First-principles data

HSE06+D3 predicts that Hf2TiS2Se4 (space group C2/m) has a V/N of 23.5 Å³/atom.

r2SCAN gives La6SeSO6 (space group R3) a V/N of 21.5 Å³/atom.

MACE-MPA-0 (machine-learned potential) gives Sr2LaSc3Sn2O12 (space group R3) a V/N of 13.5 Å³/atom.

HSE06+D3(BJ) predicts that Ga2TeSe4 (space group C2/m) has a V/N of 24.6 Å³/atom.

r2SCAN predicts that Zr2Co2Al (space group Immm) has a V/N of 15.8 Å³/atom.

r2SCAN+D3(BJ)-ATM gives CrB-type NbB (space group Cmcm) a V/N of 11.3 Å³/atom. In experiments on it, the volume is 11.39 Å³/atom (diffraction).

r2SCAN gives anti-Ruddlesden–Popper Ca4As2O a V/N of 22.8 Å³/atom.

SevenNet-0 (machine-learned potential) gives Hf2RuGe2 (space group P4/mbm) a V/N of 17.3 Å³/atom.

PBEsol gives NaCP (space group Pmmn) a V/N of 21.5 Å³/atom.

PBEsol predicts that RbSe3 (space group P-1) (remark: doubtful: it relaxed to a cell whose proportions differ from the given one's by over 8%) has a V/N of 31.1 Å³/atom.

MACE-MPA-0 (machine-learned potential) gives TlAlSe2 (space group I4/mcm) a V/N of 27.6 Å³/atom.

r2SCAN predicts that HoOH (space group F-43m) has a V/N of 12.1 Å³/atom.

OFR2 gives Hg4PoTe3 (space group Pm-3m) a V/N of 28.0 Å³/atom.

HSEsol predicts that Pd3PtZn2 (space group P4/mmm) has a V/N of 13.9 Å³/atom.

PBEsol gives Mg3Pd2Ag3 (space group P-62m) a V/N of 16.8 Å³/atom.

rSCAN gives BaSr3Sb2O (space group I4mm) a V/N of 32.2 Å³/atom.